SbCo2GaO6 (R3) | PBE+U | volume per atom 11 A^3/atom
hexagonal boron nitride | GFN1-xTB (tight binding) | volume per atom 9 A^3/atom; vs observed: volume 9.04 Å³/atom (diffraction)
PtZrS4 (P2/m, #10), biaxially strained by -4.5% in the (100) plane | PBE+D3(BJ) | volume per atom 19 A^3/atom
Al2B2N3Sb (Amm2, #38), at a pressure of 6 GPa | LDA | volume per atom 13 A^3/atom
In3Ga5N8 (Pm), +0.5% biaxial strain in the (001) plane | GFN1-xTB (tight binding) | volume per atom 14 A^3/atom
FeCo4 (C2/m), +2% uniaxial strain along [100] | PET-OMat-S (machine-learned potential) | volume per atom 11 A^3/atom
NiPt8Fe7 (Cmmm, #65), at a pressure of 16 GPa | PET-OMat-S (machine-learned potential) | volume per atom 12 A^3/atom
Nb2C (Pnma), +0.75% biaxial strain in the (001) plane | PBEsol | volume per atom 14 A^3/atom
PbLi2GeS4 (I-4, #82) | SevenNet-0 (machine-learned potential) | volume per atom 24 A^3/atom
Mn2PI (R-3m, #166) | SevenNet-0 (machine-learned potential) (remark: not the ground state; doubtful: it relaxed to a cell whose proportions differ from the given one's by over 8%) | volume per atom 21 A^3/atom
perovskite barium zirconium trisulfide, biaxially strained by +2% in the (100) plane | PBEsol | volume per atom 24 A^3/atom
SnGe5Se6 (Pm, #6), biaxially strained by +1% in the (001) plane | PET-OMat-S (machine-learned potential) | volume per atom 25 A^3/atom
InGa2AlO6 (R3), +3% uniaxial strain along [1-100] | PBEsol | volume per atom 10 A^3/atom
Sn4InAu3 (P-3m1, #164) | LDA | volume per atom 24 A^3/atom
CuAl (R-3m, #166) | EAM (force field) | volume per atom 13 A^3/atom; vs observed: CuAl (C2/m): volume 14.03 Å³/atom (diffraction)
B1 potassium fluoride, biaxially strained by +3.6% in the (111) plane | PBE | volume per atom 21 A^3/atom; vs observed: unstrained KF (Fm-3m): volume 19.11 Å³/atom (diffraction)